* TiTaBi2 (P2_1/m, no. 11): r2SCAN+rVV10 maximum local magnetic moment 0.67 Bohr magnetons, μ_0M_s 0.00 T, Fermi-level spin polarization magnitude 0.00 %, energetic preference for ferromagnetism over the lowest-lying alternative ordering -15 meV per magnetic atom
* Y2Pt3Si (P21/c): r2SCAN ΔE vs. competing phases 37 meV atom⁻¹, DOS(E_F) 0.43 per eV per atom
* FeCoRhSbAs4 (P2_1/c, no. 14): r2SCAN+rVV10 magnetic moment 0.00 μ_B/atom
* CoO (Ama2, no. 40): r2SCAN+U maximum local magnetic moment 2.57 Bohr magnetons, μ_0M_s 0.00 T, energetic preference for ferromagnetism over the lowest-lying alternative ordering -62 meV per magnetic atom; vs experiment: CoO (NaCl type, Fm-3m): ordered moment 3.8 μB (for Co, extrapolated to 0 K)
* Ca6HgO8 (Fm-3m, no. 225): r2SCAN magnetic moment 0.00 μ_B/atom
* CuAu2GeP2 (P21/c): r2SCAN+rVV10 heat of formation -0.08 eV/atom
* Fr4MnCl6 (P4/m, no. 83): r2SCAN+U+rVV10 mass density 5.29 g cm⁻³, ΔE vs. competing phases 31 meV atom⁻¹
* MgCoRh2 (Fm-3m): r2SCAN heat of formation -0.21 eV/atom
* V3MnC2 (Pc): r2SCAN maximum local magnetic moment 2.41 Bohr magnetons, μ_0M_s 0.34 T, Fermi-level spin polarization magnitude 21 %, energetic preference for ferromagnetism over the lowest-lying alternative ordering 5 meV per magnetic atom
* Sr3NiO4 (Pmn2_1, no. 31): r2SCAN+U V/N 15.3 Å³ per atom
* ThVO3N(010) surface (C2/m, no. 12): r2SCAN IP 6.25 eV
* Zr3Co (Cmcm, no. 63): r2SCAN V/N 19.9 Å³ per atom; vs experiment: volume 19.83 Å³/atom (diffraction)
* In3MoO6 (Ia-3): r2SCAN computed VBM–CBM gap 0.24 eV
* Tl2MgTe4 (R-3m, no. 166): optB86b-vdW mass density 6.32 g cm⁻³, ΔE vs. competing phases 152 meV atom⁻¹, DOS(E_F) 0.05 per eV per atom
* TiAg2 (P6/mmm, no. 191): r2SCAN+D4 magnetic moment 0.00 μ_B/atom
* AgTiO2 (Pmn2_1, no. 31): r2SCAN+U V/N 12.7 Å³ per atom
* Mo3B4O15(110) surface (Pm, no. 6): r2SCAN surface energy per unit area 0.36 J/m^2
* BaLaMgF7 (P2_1/c, no. 14), treated as non-magnetic: r2SCAN+U computed direct gap E_g^dir 7.09 eV
* K2Mg2TeO6 (C2/m, no. 12): r2SCAN mass density 3.83 g cm⁻³, ΔE vs. competing phases -31 meV atom⁻¹, cohesive energy of the solid 4.33 eV/atom
* CrNi2Ga2 (P-3m1, no. 164): r2SCAN maximum local magnetic moment 3.05 Bohr magnetons, μ_0M_s 0.00 T, Fermi-level spin polarization magnitude 0.00 %, energetic preference for ferromagnetism over the lowest-lying alternative ordering -32 meV per magnetic atom
* AuSn2SiAs3 (Pbam, no. 55): r2SCAN+rVV10 heat of formation -0.09 eV/atom
* zinc blende MnTe: r2SCAN+rVV10 heat of formation -0.54 eV/atom; vs experiment: MnTe (P63/mmc): formation enthalpy -26.2 kcal/mol (298 K, vaporisation measurements)
* SrGe2VO6 (C2, no. 5): r2SCAN+U heat of formation -2.14 eV/atom
* Sc2Tc2O7 (Fd-3m, no. 227): r2SCAN maximum local magnetic moment 1.66 Bohr magnetons, μ_0M_s 0.00 T, energetic preference for ferromagnetism over the lowest-lying alternative ordering -47 meV per magnetic atom
* LaMn2Ge2H (I4mm, no. 107): r2SCAN V/N 16.8 Å³ per atom
* K5Ba4Ru2Nb8O30 (P4/m, no. 83): r2SCAN ΔE vs. competing phases 27 meV atom⁻¹, DOS(E_F) 0.11 per eV per atom
* Na2AlO(BO3) (Pna2_1, no. 33): r2SCAN magnetic moment 0.00 μ_B/atom
* WReFe2Pt4 (P4/mmm, no. 123): r2SCAN mass density 18.28 g cm⁻³, ΔE vs. competing phases 179 meV atom⁻¹, cohesive energy of the solid 6.09 eV/atom, DOS(E_F) 0.61 per eV per atom
* Li4NbO5 (P-1, no. 2): HSE06 heat of formation -2.18 eV/atom
* Cr6PdGa4 (P4/mmm, no. 123): r2SCAN (remark: the magnetic order is undecided) maximum local magnetic moment 2.67 Bohr magnetons, Fermi-level spin polarization magnitude 6 %
* LiYZrON2 (P3m1, no. 156): r2SCAN+rVV10 magnetic moment 0.00 μ_B/atom
* SrSn2Bi2As4 (P-3m1, no. 164): PBEsol heat of formation -0.30 eV/atom